Simulation summary

| compound | space group | system | method | remark | result | lab value |
|---|---|---|---|---|---|---|
| K₃GdF₆ | P2₁/c, monoclinic | - | r²SCAN0 | - | theoretical smallest valence-to-conduction band separation at the same k-point 9.54 eV | - |
| FeB-type MnB | - | - | r²SCAN+D4 | - | volume per atom 8 Å³ per atom | volume 8.58 Å³/atom (diffraction) |
| RuO₂ | P4₂/mnm, tetragonal | - | revPBE+D3 | - | Ru spin moment 0.00 Bohr magnetons | - |
| AuCu3-type TmIn₃ | - | - | r²SCAN+rVV10 | - | volume per atom 23 Å³ per atom | volume 23.53 Å³/atom (diffraction) |
| InBr | Cmcm, orthorhombic | - | revPBE | it relaxed far from the starting structure | theoretical smallest valence-to-conduction band separation at the same k-point 2.59 eV | smallest direct gap 2.33 eV (2 K, polarised reflection) |
| CsGdHgSe3 | Cmcm | - | PBEsol | - | Gd spin moment 6.88 Bohr magnetons | - |
| LaCoGe3 | I4mm | - | BEEF-vdW | - | formation enthalpy -0.6 eV atom⁻¹ | - |
| rock-salt BaO | - | r2SCAN-optimized structure | HSE06, changed by as much as spin-orbit coupling changes the semilocal one | - | theoretical band gap 3.3 eV | band gap 4.2 eV (single crystal) |
| AlB2-type MnB₂ | P6/mmm, hexagonal | - | r²SCAN+rVV10 | - | Mn spin moment 2.88 Bohr magnetons | ordered moment 2.6 μB (powder, for Mn, neutron diffraction) |
| rock-salt CaSe | Fm-3m | on the r2SCAN+rVV10 structure | evGW0 | - | theoretical smallest valence-to-conduction band separation at the same k-point 5.25 eV | smallest direct gap 4.9 eV (at an unstated temperature) |
| Au | - | - | LAK | - | bulk elastic modulus 98 GPa | bulk modulus 167 GPa |
| Hg3AsS4Cl | P63mc | - | optB86b-vdW | - | lattice parameter a 7.522 Å; unit-cell edge length c 8.941 Å | a = 7.451, c = 9.003 Å (hexagonal) |
| NaAsS₂ | P2₁/c, monoclinic | - | HSEsol | - | lattice parameter a 5.836 Å; lattice constant b 11.328 Å; unit-cell edge length c 5.508 Å; angle between the a and c axes 91.99 deg | - |
| Pr₃Ga₃Ge₂O₁₀S₃ | P-62c, hexagonal | - | PBE+D3 | 4f levels left out | theoretical band gap 3.1 eV | - |
| Rb(H₂SeO₃)(HSeO₃) | P2₁2₁2₁, orthorhombic | - | BEEF-vdW | - | theoretical band gap 4.0 eV | optical gap 4.84 eV (single crystal, 293 K, optical absorption edge) |
| PrNi₅ | P6/mmm, hexagonal | - | BEEF-vdW | 4f moments left out | magnetic moment per atom 0.3 μB per atom | - |
| Heusler Rh2MnSn | Fm-3m | - | r2SCAN | - | Mn spin moment 4.02 Bohr magnetons | - |
| C15 ZrZn₂ | Fd-3m, cubic | - | MS2 | - | lattice parameter a 7.294 Å | a = 7.39 Å (cubic) |
| CdI2-type MgI₂ | - | - | HSE06+D3 | - | theoretical smallest valence-to-conduction band separation at the same k-point 4.87 eV | - |
| GdIn₃ | Pm-3m, cubic | - | r2SCAN | - | lattice parameter a 4.632 Å | a = 4.607 Å (single crystal, 295 K, X-ray diffraction) |
| GdScS₃ | Pnma, orthorhombic | - | BEEF-vdW | - | theoretical smallest valence-to-conduction band separation at the same k-point 1.08 eV | band gap 2.1 eV (optical band gap) |
| tetragonal PbTiO₃ | - | - | LDA | - | formation enthalpy -2.6 eV atom⁻¹ | formation enthalpy -1198.7 kJ/mol, or -2.4847 eV/atom (macedonite, 298.15 K) |
| Mn₃Ta₂O₈ | I4₁/a, tetragonal | - | PBE+U | - | Mn spin moment 4.30 Bohr magnetons | - |
| BaNd₂Ti₃O₁₀ | P2₁/m, monoclinic | - | r²SCAN+D4 | it relaxed far from the starting structure; 4f levels left out | theoretical band gap 2.8 eV | - |